magnesium orthotitanate in R3̄, rhombohedral | r2SCAN meta-GGA | cell volume per atom 13.9 Å^3/atom
Sc₂OsTl in P4/mmm, tetragonal | r2SCAN meta-GGA | cell volume per atom 19.7 Å^3/atom
Ti₃V₂F₁₅ in P2/m, monoclinic | r2SCAN+U | cell volume per atom 15.5 Å^3/atom
Lu₂SnC MAX phase | r2SCAN meta-GGA | cell volume per atom 20.5 Å^3/atom
Na₂CdSi in P6₃/mmc, hexagonal | r2SCAN meta-GGA | cell volume per atom 23.0 Å^3/atom
FrCs₂AgAt₄ in I4̄2m, tetragonal | r2SCAN meta-GGA | cell volume per atom 51.3 Å^3/atom
RbNaMg₃O₄ in Cm, monoclinic | r2SCAN meta-GGA | cell volume per atom 13.8 Å^3/atom
Li4BaMgTe4 in I-4m2 | r2SCAN meta-GGA | cell volume per atom 28.1 Å^3/atom
dichlorine monoxide in I4₁/amd, tetragonal | rev-vdW-DF2 | cell volume per atom 20.9 Å^3/atom
CdAuI₃ in Fddd, orthorhombic | DFT (PBE) | cell volume per atom 111.7 Å^3/atom
Ba₃Co₃O₈ in Amm2, orthorhombic | r2SCAN+U | cell volume per atom 14.3 Å^3/atom
MnSiTeO₆ in P312, trigonal | r2SCAN+U | cell volume per atom 10.8 Å^3/atom
KNaFeO(PO₄) in P2₁/m, monoclinic | r2SCAN meta-GGA | cell volume per atom 15.9 Å^3/atom
CsZnAlTe₃ in C222₁, orthorhombic | DFT (PBE) | cell volume per atom 39.0 Å^3/atom
NaErO2 in C2/c | r2SCAN meta-GGA | cell volume per atom 13.1 Å^3/atom; vs observed: volume = 13.46 Å³/atom (diffraction)
LuOsB2 in Pnma | r2SCAN meta-GGA | cell volume per atom 11.9 Å^3/atom
PtSnTe in P2₁3, cubic | r2SCAN meta-GGA | cell volume per atom 23.4 Å^3/atom
zinc-blende GaN in F-43m | r2SCANh | cell volume per atom 11.3 Å^3/atom; vs observed: GaN (P63mc): volume = 11.52 Å³/atom (diffraction)
rhenium tetrachloride in P2/c, monoclinic | r2SCAN+rVV10 | cell volume per atom 24.4 Å^3/atom
LaFe₂GeP in I4mm, tetragonal | r2SCAN meta-GGA | cell volume per atom 17.4 Å^3/atom
SrEu₂Cl₆ in P3̄m1, trigonal | r2SCAN meta-GGA | cell volume per atom 28.1 Å^3/atom
KVMoCl₆ in P1, triclinic | r2SCAN+U+rVV10 | cell volume per atom 27.2 Å^3/atom
Na₂CaSnS₄ in I4̄2m, tetragonal | r2SCAN meta-GGA | cell volume per atom 22.4 Å^3/atom
Na3LuSnO5 in C2/m | r2SCAN meta-GGA | cell volume per atom 12.5 Å^3/atom
Co₃Ni₂Be₄P in R3̄m, rhombohedral | r2SCAN meta-GGA | cell volume per atom 8.9 Å^3/atom
Hf₂Pt₃ in I4/mmm, tetragonal | r2SCAN meta-GGA | cell volume per atom 17.6 Å^3/atom
hexagonal Laves phase YOs₂ | r2SCAN meta-GGA | cell volume per atom 17.9 Å^3/atom
Hf₂OsCl₂ in I4/mmm, tetragonal, nonmagnetic calculation | r2SCAN+rVV10 | cell volume per atom 19.1 Å^3/atom
Na₃Pt₂AuPb₃ in P6̄2m, hexagonal, nonmagnetic calculation | r2SCAN meta-GGA | cell volume per atom 23.4 Å^3/atom
LiCo2O4 in P2/m | r2SCAN+U+rVV10 | cell volume per atom 9.1 Å^3/atom
RbCoO₂ in P4/nmm, tetragonal | r2SCAN+U | cell volume per atom 15.4 Å^3/atom
4H-barium manganite in P6₃/mmc, hexagonal | r2SCAN+U+rVV10 | cell volume per atom 12.6 Å^3/atom; vs observed: BaMnO3 (R-3m): volume = 12.93 Å³/atom (diffraction)